r²SCANh run on TiNaCsO3 in Cmcm, orthorhombic finished: volume per atom = 15.7 Å³ per atom
DFT-HSE06 run on AlNi2Si in Fm-3m, cubic finished: volume per atom = 11.2 Å³ per atom
r²SCAN+SOC run on NbMoRuPt in Pmmm finished: volume per atom = 15.3 Å³ per atom
DFT-PBEsol run on magnesium pyrovanadate in P-1, triclinic finished: volume per atom = 12.1 Å³ per atom [expt.: volume 12.13 Å³/atom (diffraction)]
DFT-r2SCAN run on Ba2SrCaCu in P4/mmm finished: volume per atom = 48.3 Å³ per atom
MEAM (force field) run on aluminum nitride in P42/mnm, tetragonal, uniaxially strained by +1.5% along [110] finished: volume per atom = 10.9 Å³ per atom [expt.: unstrained AlN (P63mc): volume 10.43 Å³/atom (diffraction)]
revPBE0 run on Cd2Li2PSb in R3m, rhombohedral finished: volume per atom = 22.2 Å³ per atom
DFT-PBEsol run on TaLaN2O in Ima2, orthorhombic finished: volume per atom = 13.0 Å³ per atom
DFT-PBEsol run on Sn4Se3Te in R-3m, rhombohedral, (0001) in-plane biaxial strain of +0.75% finished: volume per atom = 27.6 Å³ per atom
DFT-PBEsol run on InGaBAlP4 in Pm, monoclinic, uniaxially strained by -1.2% along [001] finished: volume per atom = 18.9 Å³ per atom
DFT-HSE06 run on Zn4SSe2Te in I-42m, tetragonal, uniaxially strained by -1% along [001] finished: volume per atom = 23.6 Å³ per atom
DFT-PBEsol run on Zn3InAl in P63mc finished: volume per atom = 17.1 Å³ per atom